Calculated properties

At the PBE level, C1 Hf1 N2 Zr2 in C2 shows a shortest N–X distance (X in the first shell) of 2.275 Å and a maximum first-shell N–neighbour separation r_max of 2.362 Å.
When CdS (P63mc) is measured, the Poisson's ratio is 0.38. When CdS (hexagonal, class 6mm, P63mc) is measured, the transverse speed of sound is 1800 m/s, or 1.8 km/s (piezoelectrically stiffened shear mode v4D). When CdS (hexagonal, point group 6mm, P63mc) is measured, the longitudinal speed of sound is 4500 m/s, or 4.5 km/s (single crystal, extensional mode). When CdS (wurtzite, P63mc) is measured, the Debye temperature is 219 K (0 K). According to PW91, cubic CdS in F-43m has a Poisson's ratio νH in the Hill approximation of 0.361, a longitudinal sound velocity vl (polycrystalline) of 4.130 km s⁻¹, a polycrystalline shear wave velocity of 1.927 km s⁻¹ and a ΘD (elastic) of 217.7 K.
At the PBE+D3(BJ) level, titanium platinum selenide (TiPt2Se6) in P-3m1 ([1-100] axis strained uniaxially by +2.4%) shows an average DOS within approximately ±0.2 eV of the Fermi level of 0.289 states/eV per atom, an E(ε) − E(0) of 4.236 meV atom⁻¹ and an axial stress under uniaxial loading (tensile positive) of 2.765 GPa.
According to PET-OMAD-S (machine-learned potential), Hf3ZrO8 in P-4m2 (-1.2% biaxial strain in the (001) plane) has a cell volume per atom of 10.7 Å³ per atom.
According to GFN1-xTB (tight binding), Ge1 Si2 Sn1 in P3m1 ((10-10) biaxial strain, ε = +1.2%) has a cell volume per atom of 25.5 Å³ per atom.
At the PBEsol level, NaAlSi in P4/nmm (on the lattice of NaAlGe) shows a ⟨dNN⟩ of 2.768 Å and an average of the 4 shortest interatomic distances from the Si site of 2.577 Å.
At the GFN1-xTB (tight binding) level, C1 Ge7 Si8 in C2 (remark: without LO-TO splitting) shows a top zone-centre optical mode of 496 1/cm.
At the PBE+SOC level, Cd3 S2 Se1 in P2/m ((001) biaxial strain, ε = -2.4%) shows an average DOS within approximately ±0.4 eV of the Fermi level of 0.086 states/eV per atom.
According to rev-vdW-DF2, Ga4 S1 Se3 in P3m1 (under +3.6% shear between [11-20] and [0001]) has a harmonic average of the effective mass of holes over crystal directions of 0.238 m₀, an E(ε) − E(0) of 0.860 meV atom⁻¹ and a shearing stress (τ) of 0.318 GPa.
According to PBE+D3(BJ), Mo2 S5 Se3 W2 in P3m1 ((0001) biaxial strain, ε = +3%) has a cell volume per atom of 19.1 Å³ per atom.
At the PBEsol level, YInN2 in R-3m shows a K0 of 172 GPa.
At the PBE level, Mg2 S4 Se1 Zn3 in R3m shows an average electron effective mass of 0.19 m₀.
According to PET-OMat-S (machine-learned potential), Cr1 O6 S1 in P4mm has a cell volume per atom of 13.7 Å³ per atom.
According to PW91, strontium vanadium carbide (SrV2C2) in P4mm (ferromagnetically ordered) has a net magnetization of 0.07 μB/atom.
At the WC level, a 2D slab of zirconium sulfide (ZrS2) (uniaxial Δa/a0 = +1.5% at fixed transverse dimensions, with a the shortest lattice vector) shows an E(ε) − E(0) of 2.158 meV atom⁻¹ and a uniaxial stress (tension positive) of 1.175 N/m.
Measurements on GaN (P63mc) find a shear modulus of 123 GPa (isotropic average of measured elastic constants), a Young's modulus of 294 GPa and a transverse speed of sound of 4.444 km/s (single crystal, average of measured single-crystal elastic constants). According to PBE, rocksalt GaN has a modulus of rigidity (Hill average) of 142.3 GPa, an E_Hill of 343.7 GPa, a C11 of 317.2 GPa, a C44 of 192.0 GPa and a polycrystalline shear wave velocity of 4.497 km s⁻¹.